First-principles data

When BaSr3Ti4O12 (I4mm) is calculated with DFT-r2SCAN, the depth of the self-trapped hole's level is 1.15 eV and the hole self-trapping energy is 0.21 eV. When V3AsN (Cmcm) is calculated with DFT-r2SCAN, the density is 6.62 g/cm³, the energy above competing phases is 61 meV/atom, the cohesive energy is 5.19 eV/atom and the states at Fermi level is 0.60 per eV per atom. When the Y2Ta3Ge4(011) surface (P21/c, No. 14) is calculated with DFT-r2SCAN, the surface energy is 1.8 J/m². We ran DFT-r2SCAN on the (0001) surface of Nb4VS8 (P63/mmc) and found that its adsorption energy of H by r2SCAN is -0.06 eV, its adsorption energy of OH by r2SCAN is -1.455 eV and its adsorption energy of H less that of OH by r2SCAN is 1.39 eV. We ran DFT-r2SCAN on the (100) surface of Ba(SCN)2 (C2/c) and found that its ionization energy is 6.5 eV. When the (010) surface of Mg2ZnS3 (Cc) is calculated with r²SCAN+rVV10, the ionization energy is 6.7 eV. We ran DFT-r2SCAN on the (100) surface of BaCu2SnSe4 (Ama2) (remark: about 0.9 eV more on a face of like energy) and found that its semilocal electron affinity is 2.98 eV and its semilocal ionisation energy is 3.81 eV. We ran DFT-r2SCAN on In2Se2S (R3m, No. 160) and found that its density is 5.11 g/cm³, its energy above competing phases is 4 meV/atom and its cohesive energy is 3.27 eV/atom. We ran DFT-r2SCAN on Pd8Se (I4/mmm) and found that its magnetic moment is 0.0 μB per atom. When Fe5Pt3 (Cmmm) is calculated with DFT-r2SCAN, the density is 13.23 g/cm³, the energy above competing phases is 32 meV/atom, the cohesive energy is 5.28 eV/atom and the states at Fermi level is 0.56 per eV per atom. When SmNiSi2 (Cmcm, No. 63) is calculated with DFT-r2SCAN, the bulk modulus is 127 GPa. We ran RPBE on the Ni2HfSi(101) surface (Pnma, No. 62) and found that its adsorption energy of H by RPBE is -0.54 eV, its adsorption energy of S by RPBE is -2.44 eV and its adsorption energy of H less that of S by RPBE is 1.90 eV. We ran DD-RSH-CAM with spin-orbit coupling on Mg2Te3O8 (C2/c, No. 15) and found that its calculated excess of the least direct gap over the band gap by DD-RSH-CAM is 0.09 eV. When the ε-molybdic oxide(001) surface is calculated with r²SCAN+rVV10, the ionization energy is 8.9 eV. In the lab, MoO3 (Pnma) shows an ionisation energy of 9.5 eV. When KLiSe (P4/nmm, No. 129) (spin-restricted) is calculated with DFT-r2SCAN, the volume is 24 Å³ per atom. In the lab, KLiSe (P4/nmm) shows a volume of 24.62 Å³/atom (diffraction). When the ScCu2(110) surface (I4/mmm, No. 139) is calculated with DFT-r2SCAN, the work function is 3.9 eV. When WAl15Sb12As4 (R3m, No. 160) is calculated with r²SCAN+rVV10, the largest atomic moment is 1.54 μB, the magnetisation is 0.00 T and the lead of parallel spins over the best other order is -3 meV per magnetic atom. When Sc2Rh (I4/mmm, No. 139) is calculated with DFT-r2SCAN, the magnetic moment is 0.4 μB per atom. We ran DFT-r2SCAN on TiGe (Pnma, No. 62) (spin-restricted) and found that its formation energy is -0.6 eV per atom. When the Cs2CdTe2(130) surface (Ibam, No. 72) is calculated with DFT-r2SCAN, the surface energy is 0.1 J/m². When the YPd2Ge(211) surface (Pnma, No. 62) is calculated with DFT-r2SCAN, the work function is 4.0 eV. We ran DFT-HSE06 on AgIn3As2Se2 (P-4m2, No. 115) and found that its calculated least direct gap is 0.49 eV. We ran DFT-r2SCAN on YHf4N5 (I4/m, No. 87) and found that its formation energy is -1.9 eV per atom. We ran DFT-r2SCAN on neutral V_O in YCu3Ni4O12 (Im-3, No. 204) (O-rich limit) and found that its formation energy is 1.9 eV.